1. C20H26MnN4O12S2 (space group P-1): r²SCAN+rVV10 distance to the convex hull 169 meV/atom, atomisation energy per atom 4.78 eV atom⁻¹, crystal density 1.80 g/cm^3
2. NH4SbCl6 (space group No. 15): r²SCAN+rVV10 cell volume per atom 18.1 Å³ per atom [experimental value: volume 18.47 Å³/atom (diffraction)]
3. Sr2Pd6ZnAs (space group No. 12): r2SCAN meta-GGA PDOS(EF) of strontium 4d orbitals per eV per atom of Sr 0.14, PDOS(EF) of palladium 4d orbitals per eV per atom of Pd 0.23, PDOS(EF) of zinc 3d orbitals per eV per atom of Zn 0.010, PDOS(EF) of arsenic 4s orbitals per eV per atom of As 0.031, PDOS(EF) of arsenic 4p orbitals per eV per atom of As 0.68
4. LaCu6Au6 (space group No. 71): r2SCAN meta-GGA σ_abs/V for a small spherical nanoparticle in water at λ = 400–700 nm 21 μm²/μm³, σ_abs/V for a small spherical nanoparticle in water at λ = 700–1350 nm 3.3 μm²/μm³
5. Hf4RhIr2 (space group No. 166): r2SCAN meta-GGA average QTAIM atomic volume of Hf 14.2 Å3, average QTAIM atomic volume of Rh 19.6 Å3, average QTAIM atomic volume of Ir 28.6 Å3
6. Rb4PdSbCl12 (space group No. 123): r²SCAN+rVV10 Pd atomic magnetic moment μ(Pd) 0.07 μB, Sb atomic magnetic moment μ(Sb) 0.11 μB
7. Zr8Cu3Ag (space group No. 123): r2SCAN meta-GGA reflection dip wavelength λ_dip 600 nm, reflectance at the local minimum of the reflection spectrum 55 %
8. YSiF7 (space group No. 4): r2SCAN meta-GGA first-order pressure coefficient of the electronic gap 44.0 meV/GPa, calculated hydrostatic deformation potential of the gap (dE_g/dlnV) -2.95 eV, calculated volume deformation potential of the minimum direct band gap -3.17 eV, bulk modulus of elasticity 67.0 GPa
9. Mn2FeZn (space group No. 99): r2SCAN meta-GGA electric field gradient Vzz at Fe 0.70 ×10²¹ V/m², EFG asymmetry parameter η at the Fe site 0.00, electric field gradient Vzz at Zn -2.76 ×10²¹ V/m², EFG asymmetry parameter η at the Zn site 0.00, absolute value of the nuclear quadrupole coupling constant of zinc 8.13 MHz, frequency of the uppermost Zn NQR line 2.44 MHz
10. Eu2Mg3H10 (space group No. 12): r2SCAN meta-GGA Nv at 300 K 2.2e+20 per cm³, spacing between the uppermost valence band and the next one of like spin 0.00 eV, ΔE to VB top of opposite spin 2.49 eV
11. SrCaMgSbAs (space group No. 36): r²SCAN+rVV10 absolute value of the nuclear quadrupole coupling constant of calcium 1.56 MHz, frequency of the uppermost Ca NQR line 0.323 MHz, electric field gradient Vzz at Mg 0.89 ×10²¹ V/m², EFG asymmetry parameter η at the Mg site 0.33, absolute value of the nuclear quadrupole coupling constant of magnesium 4.29 MHz, frequency of the uppermost Mg NQR line 1.26 MHz
12. Ba4TiN4 (space group P-1): r2SCAN meta-GGA elastic constant C44 20.3 GPa, elastic constant C55 22.0 GPa, elastic constant C66 20.7 GPa, elastic constant C14 -6.0 GPa, elastic constant C15 15.2 GPa, elastic constant C16 -9.7 GPa